According to PBE+D3(BJ), TlGaSSe (space group P3m1, no. 156) has a shear modulus (VRH average) of 16.36 GPa, a VRH Young's modulus of 41.41 GPa, an elastic stiffness constant C11 of 69.45 GPa, an elastic stiffness constant C12 of 22.34 GPa, an elastic stiffness constant C13 of 15.03 GPa and an elastic stiffness constant C33 of 36.74 GPa.

Measurements on undoped AgGa0.5In0.5Se2 (alloy, I-42d) find a band gap of 1.4 eV (optical transmission edge). At the PBEsol level, a neutral Se vacancy defect (VSe) in silver indium gallium selenide Ag2InGaSe4 (space group I-4, no. 82) (calculated in a cell of 32 atoms) shows a calculated width of the largest electronic gap close to E_F of 0.639 eV and a calculated gap between the highest occupied and lowest unoccupied levels of 0.639 eV.

According to PBE, a neutral N vacancy defect (VN) (site 1 of 4) in Zn2SnGeN4 (space group Pc, no. 7) (calculated in a cell of 32 atoms) has a calculated width of the largest electronic gap close to E_F of 1.353 eV and a calculated gap between the highest occupied and lowest unoccupied levels of 0.000 eV.

According to revPBE+D3(BJ), the (11-20) facet of lithium tin nitride Li2SnN2 (space group P-3m1, no. 164) (8.1 Å thick film) has a calculated minimum direct band gap of 0.688 eV.

According to PBEsol, Sn2GeSeTe2 (space group P3m1, no. 156) has a wavenumber of the lowest-lying optical phonon at the Brillouin zone centre (negative if imaginary) of 56.17 cm⁻¹.

According to r2SCAN, a neutral Si vacancy defect (VSi) (4-fold site) in ruthenium palladium silicide RuPdSi4 (space group R-3m, no. 166) (calculated in a cell of 24 atoms) has a mean radial displacement of the defect's first coordination shell (positive outward) of 0.013 Å and a largest displacement magnitude among host-lattice atoms of 0.510 Å.

Experimentally, bulk Ga0.5In0.5P (alloy, F-43m) has a band gap of 1.9 eV (298 K, direct, random alloy (disordered Ga/In)). At the PBEsol level, the (11-20) surface of InGaP2 (space group P3m1) (6.0 Å film) shows a calculated minimum direct band gap of 1.345 eV.

At the r2SCAN level, the intermetallic RuPt (11-20) surface (space group P-6m2, no. 187) (8.2 Å thick film) shows a N(E) within ~0.2 eV of E_F of 1.347 states/eV per atom.

According to r2SCAN, the tantalum niobium oxide TaNb3O10 (space group Cm, no. 8) (remark: doubtful: the cell and its end members may not have kept one structure) has a ΔE_mix vs. Cmmm Ta2O5 and Cmmm Nb2O5 of -0.267 meV per atom.

At the PBEsol level, the (010) facet of hafnium zirconium oxide HfZrO4 (space group Pmmn, no. 59) (7.1 Å thick film) shows an E_vac − E_VBM of 5.8 eV.

According to PBEsol, a neutral Ba vacancy defect (VBa) in barium bismuth antimonide Ba2BiSb2 (space group C2/m, no. 12) (pure-element reservoirs, 25-atom supercell) has an energy of formation of 3.3 eV.

According to GFN1-xTB (tight binding), a neutral S interstitial in NbMoS4 (space group R3m) (24-atom cell) has a N(E) within ~0.4 eV of E_F of 0.339 states/eV per atom.

According to PBE+D3(BJ), a sheet of In2SbBi (space group P4mm) (2 layers) has a cleavage energy of 0.9 J m-2.

According to PET-MAD-S 1.6 (machine-learned potential), the Ti2SiGe (010) surface (space group P2_1/m, no. 11) (7.3 Å thick film) has a surface energy per unit area of 1.8 J m-2.

According to RPBE, the L10 AuCu (110) surface (space group P4/mmm, no. 123) (10.0 Å thick film) (remark: doubtful: it includes the strain energy of another functional's geometry) has a surface energy per unit area of 1.2 J m-2.

According to PBEsol, the (001) facet of tungsten molybdenum silicide W2MoSi6 (space group Fmmm, no. 69) (6.8 Å thick film) has a work function φ of 4.4 eV.

At the PBE+D4 level, a neutral Li interstitial (Li_i) in Ga4Te3Se (space group P3m1, no. 156) (+2.25% biaxial (0001) strain, 32-atom supercell, elemental reference states) (remark: doubtful: it includes the strain energy of another functional's geometry) shows an energy of formation of -0.5 eV.

When Te (P3221) is measured, the volume is 34.00 Å³/atom (diffraction). At the PBE level, trigonal Te shows a volume of 35 A^3/atom.

At the PBEsol level, the ottemannite Sn2S3 (010) surface (space group Pnma, no. 62) (7.6 Å thick film) shows an average nearest-neighbor distance ⟨d_NN⟩ of 2.447 Å, a film thickness (nucleus to nucleus) of 6.918 Å and a minimum atomic pair distance r_min of 2.359 Å.

According to PBE, a neutral Nb vacancy in TaNbN2 (space group Pmm2) (32-atom cell) has a mean radial displacement of the defect's first coordination shell (positive outward) of 0.105 Å and a largest displacement magnitude among host-lattice atoms of 0.136 Å.

According to PET-MAD-S 1.6 (machine-learned potential), the aluminum gallium fluoride AlGaF6 (space group R-3, no. 148) has a K_0 of 43 GPa.

According to r2SCAN, Ta at the Ti position (TaTi) in titanium niobium germanide TiNbGe2 (space group Cmmm, no. 65) (Ta doping level: 25%) has a N(E) within ~0.4 eV of E_F of 0.478 states/eV per atom.

At the PBEsol level, the cubic ZrN (001) surface (18.2 Å thick film) shows a surface energy per unit area of 1.6 J m-2.

According to MACE-MPA-0 (machine-learned potential), a neutral Li interstitial (Li_i) in lanthanum gadolinium oxide LaGdO3 (space group P3m1, no. 156) (+1% biaxial (0001) strain, 30-atom supercell, elemental reference states) has an energy of formation of 0.1 eV.